DFT results

YSb₃Se₆ (space group #11) was studied in r2SCAN, where its electronic permittivity by r2SCAN equals 14.60.
Within G0W0 with the Bethe-Salpeter equation (from r2SCAN), Ba₃P₂Se₄O₄ (space group #2) is found to have a theoretical optical gap by G0W0 and the Bethe-Salpeter equation of 2.68 eV, an energy of the lowest direct exciton by G0W0 and the Bethe-Salpeter equation of 2.68 eV and a theoretical binding energy of the exciton that the optical gap counts of 0.40 eV.
the D8m pentamolybdenum trisilicide (101) surface was studied in r2SCAN, where its surface energy equals 2.44 J/m2.
pyroxmangite (manganese metasilicate) was studied in r2SCAN+U, where its theoretical band gap equals 3.22 eV.
Within r2SCAN, Al₂MgC₂ (space group #156) is found to have a net magnetic moment of 0.00 μB/atom.
Within r2SCAN+rVV10, BaRbPS₄ (space group #62) is found to have a formation energy of -1.43 eV/atom.
Within r2SCAN, the IrUGe₂ (105) surface (space group #71) is found to have an adsorption energy of H2O by r2SCAN of -0.84 eV, an adsorption energy of NH3 by r2SCAN of -1.13 eV and an adsorption energy of H2O less that of NH3 by r2SCAN of 0.286 eV.
The Ca_Sc defect in zircon scandium vanadate was studied in the study of a defect (r2SCAN, along one configuration coordinate), where its width of the defect's emission band at half its height, at 300 K equals 0.67 eV and its defect's Huang-Rhys factor equals 15.4.
Within r2SCAN, the ZnNiPr (10-10) surface (space group #189) (no spin) is found to have a surface energy of 1.19 J/m2.
Within r2SCAN, ZnSiAsP (space group #9) (no spin) is found to have a density of 4.11 g/cm³.
Pb2PrSbO6 (space group R-3) was studied in HSE06, where its formation energy equals -1.78 eV/atom.
InMg₂SbN₄ (space group #7) was studied in HSE06, where its theoretical band gap equals 2.37 eV.
The (10-11) surface of CdAs2O6 (space group P-31m) (on: cation) was studied in r2SCAN, where its adsorption energy of NH3 on a metal or metalloid ion equals -1.37 eV.
Within r2SCAN+rVV10, Pd₄GeSb (space group #62) is found to have a volume of 16.1 Å³/atom.
Within r2SCAN+rVV10, Y3ZrO (space group Pm-3m) is found to have a formation energy of -1.19 eV/atom.
Within r2SCAN+rVV10, Ga₂BaI₆ (space group #146) is found to have a volume of 43.4 Å³/atom.
the Bi₅Pd₆Ca₃ (123) surface (space group #71) was studied in r2SCAN, where its surface energy equals 0.65 J/m2.
Sn₂As₂Te₅ (space group #164) was studied in r2SCAN, where its electronic permittivity by r2SCAN equals 78.32.
BiLi₃Te₃ (space group #148) was studied in HSE06 with spin-orbit coupling, where its share of Rashba's pattern in the conduction edge's spins in HSE06 equals 0.00 %, its valley splitting of the valence edge in HSE06 equals 0.000 meV and its excess of the least direct gap over the band gap with spin-orbit coupling in HSE06 equals 0.08 eV.
Within r2SCAN, the (211) surface of antiperovskite Lu3InN (space group Pm-3m) is found to have a work function of 3.03 eV.
the Co₃Ta₂Si (10-10) surface (space group #194) was studied in r2SCAN, where its surface energy equals 2.83 J/m2.
Within r2SCAN, Ag₆CaSi₂ (space group #123) is found to have a net magnetic moment of 0.00 μB/atom.
Within r2SCAN, gadolinium dicarbide (space group #139) is found to have a density of 6.93 g/cm³, an energy above competing phases of 31 meV/atom, a cohesive energy of 6.73 eV/atom and a states at Fermi level of 0.26 per eV per atom. Measurements on it find a density of 6.94 g/cm³ (X-ray density).
Within learned potential, on a structure that it relaxed and DFT didn't, the hexagonal GaNiMn (10-12) surface (slab: large) is found to have an adsorption energy of O by a learned potential, on a structure that it relaxed and DFT didn't of -0.344 eV.
Within r2SCAN, the Sᵢ defect in B31 nickel monosilicide is found to have a volume that one added S atom takes up of 21.3 Å³ and a change of the cell's net moment with one S atom added of 0.00 μB.
Al₂GaN₃ (space group #8) was studied in DD-RSH-CAM with spin-orbit coupling, where its theoretical band gap equals 5.41 eV. As measured, Al2GaN3 (alloy, P63mc) has a band gap of 4.87 eV (film, optical transmittance and reflectance).
Within an estimate of Ce³⁺'s light (r2SCAN+U ΔSCF and a learned potential's force constants), Cs4SrH6 (space group R-3c) is found to have an estimated Stokes shift of Ce³⁺ of 0.36 eV and an estimated width of each of Ce³⁺'s two emission bands at 300 K of 322 meV.
the ε-nickel nitride (11-21) surface (no spin) was studied in r2SCAN, where its work function equals 5.12 eV.
Within r2SCAN, the Heᵢ defect in GaTi₄N₂ (space group #63) is found to have a binding energy of one added He atom of -3.41 eV, a volume that one added He atom takes up of 3.6 Å³ and a change of the cell's net moment with one He atom added of 0.00 μB.
Within r2SCAN, the IrMoTa₂ (110) surface (space group #225) (remark: on (110), next to Ta) is found to have a barrier to splitting adsorbed CH4 in r2SCAN of 0.64 eV, a barrier to splitting gaseous CH4 in r2SCAN of 0.507 eV and a transition-state energy for splitting CH4 in r2SCAN of 0.51 eV.
In₃₂AuHg₇Se₂₄ (space group #1) was studied in r2SCAN+rVV10, where its net magnetic moment equals 0.00 μB/atom.
Within HSE06, Ba₂SiSe₄ (space group #11) is found to have a theoretical band gap of 3.28 eV.